First-principles data

orthorhombic TiSi2O6 in C222 was studied in r2SCAN0, where its computed smallest direct gap equals 7.031 eV. Experiment gives MgZn2O3 (alloy, P63mc) a band gap of 3.99 eV (film, optical transmission). Within HSE06@PBE, trigonal MgZn2O3 in P3m1 (-1% uniaxial strain along [1-100]) is found to have a computed band gap of 3.07 eV. Measurements on Nb2O5 (phase not stated) find a formation enthalpy of -463.2 kcal/mol, or -2.869 eV/atom (298 K). Within DFT (PBE), R-Nb2O5 (remark: doubtful: it includes the strain energy of another functional's geometry) is found to have a formation energy of -2.64 eV per atom. Within DFT (PBEsol), monoclinic CuIn4 in C2/m is found to have a lattice constant a of 5.944 Å, a lattice constant b of 3.217 Å, a lattice constant c of 12.04 Å, a density of 7.764 g/cm³, a mean distance to the nearest neighbour of 2.869 Å and a β of the conventional cell of 103.8 °. trigonal Cd2AsI in P3m1 was studied in revPBE+D3, where its formation energy equals -0.31 eV per atom. Within DFT (PBEsol), rhombohedral Sb (at 3 GPa) is found to have a change in volume of -5.707 %. Within CHGNet 0.3.0 (machine-learned potential), cubic Ta3SiC4 in P-43m (+3% uniaxial strain along [001]) is found to have a volume of 13.4 Å³ per atom. Experimentally, GaAlO3 (alloy, R-3c) has a band gap of 6.45 eV (film, XPS energy-loss onset). Within HSE06@PBE, GaAlO3 in R-3c is found to have a computed smallest direct gap of 4.763 eV.